Calculated properties

[r²SCAN+SOC] (11-20)-oriented IrKS2 surface in R3m, 12.9 Å thick layer: ionization potential = 3.4 eV
[r²SCAN] bridgmanite (magnesium metasilicate) in Pnma, Ga_{Mg} center, on 1 of 8 sublattice sites: calculated largest energy gap near the Fermi level = 4.026 eV, calculated ε(lowest unoccupied) − ε(highest occupied) = 0.874 eV [experimental value: undoped MgSiO3 (enstatite, Pbca): band gap = 8.8 eV (300 K, normal-incidence specular reflectance)]
[r²SCAN] (0 0 1)-oriented InZn2La surface in Pmma, 7.7 Å thick layer: workfunction = 3.5 eV
[EAM (force field)] (1 0 0)-oriented Al3Co4Ta surface in I4/mmm, 4.1 Å thick layer: surface energy γ = 1.4 J/m^2
[GGA-PBEsol] Ir3Mn in P-6m2, Mo_{Mn} center, on 1 of 9 sublattice sites: substitutional energy = -0.3 eV
[HSE] Au3Li2NaC6 in R32 (remark: doubtful: it includes the strain energy of another functional's geometry): LiAuC2–NaAuC2 mixing energy (P-6m2 endmembers as reference) = 6.556 meV/atom
[LAK] rhombohedral tetraaluminium tricarbide, Ag_{Al} center (site 1 of 2), on 1 of 16 sublattice sites (remark: doubtful: the moment doesn't fit the electron count, so bands are partly filled on this k-mesh): net spin magnetisation per cell = 0.636 μB, maximum site-projected spin moment = 0.121 μB
[GGA-PBEsol] Mo3TiSe7Te in P1, O_{i}[0] center, 24-site supercell: density of states within about 0.4 eV of the Fermi energy = 0.184 states/eV per atom
[HSE12s] Li2ZrO3 in Cmmm, (010) surface, 14.2 Å film: calculated energy gap = 5.5 eV [experimental value: bulk Li2ZrO3 (C2/c): smallest direct gap = 5.5 eV (powder, UV-vis diffuse reflectance)]
[r²SCAN] Fe3Ge in Fm-3m, Cu substituting for Fe (next to 8 Fe), 1 in 24: cell length a = 5.761 Å, mean dopant–neighbour distance over the 8 closest atoms = 2.457 Å, change in cell volume per atom = 0.429 %
[r²SCAN+rVV10] Co8ZrSc3 in R3m (remark: doubtful: the cells may be in different spin or electronic states, so their differences needn't come from the stated change): density of states within about 0.4 eV of the Fermi energy = 1.231 states/eV per atom
[GGA-PBEsol] Cs2Pd3S4 in Fmmm, (110) surface, 8.1 Å film (remark: doubtful: a missing or small moment may come from starting with too little spin, or none): workfunction = 4.3 eV
[HSE] La3Co3Sb in P63/m, (0001) surface, 6.4 Å film: maximum site-projected spin moment = 1.173 μB
[HSE] Pd6MoTi in Pmm2, V_{Mo}[0] center, 32-site supercell: density of states within about 0.4 eV of the Fermi energy = 0.456 states/eV per atom
[GGA-PBEsol] tetragonal potassium trifluoromanganate in I4/mcm (remark: not the ground state): calculated energy gap = 1.2 eV
[r²SCAN+D3(BJ)] ordered Si0.25Ge0.75S in C2 (remark: doubtful: the cell and its end members may not have kept one structure): SiS–GeS mixing energy (Imma endmembers as reference) = -0.098 meV/atom
[HSE12s+SOC] (11-20)-oriented TlLaSeTe surface in R3m, 4.5 Å thick layer: ionization potential = 5.3 eV
[HSE] ZnAgHf, film with its surfaces parallel to the (11-20) planes, ca. 9 Å thick: workfunction = 4.5 eV
[GGA-PBEsol] PbSbO2I in P21/m: min. internuclear distance = 2.008 Å
[LDA] Ca2TeCl2 in P-3m1: K_0 = 47 GPa
[GGA-PBEsol] (1 0 1)-oriented Al5Rh4Ru surface in P4/mmm, 8.7 Å thick layer: density of states within about 0.2 eV of the Fermi energy = 0.501 states/eV per atom
[r²SCAN] La3IrPt2 in C2/m: density of states within about 0.4 eV of the Fermi energy = 0.586 states/eV per atom
[HSE] SnPb3Se4 in P-1: calculated largest energy gap near the Fermi level = 0.476 eV, calculated ε(lowest unoccupied) − ε(highest occupied) = 0.476 eV
[HSEsol] (1 0 0)-oriented IrV9 surface in C2/m, 18.0 Å thick layer: density of states within about 0.2 eV of the Fermi energy = 0.843 states/eV per atom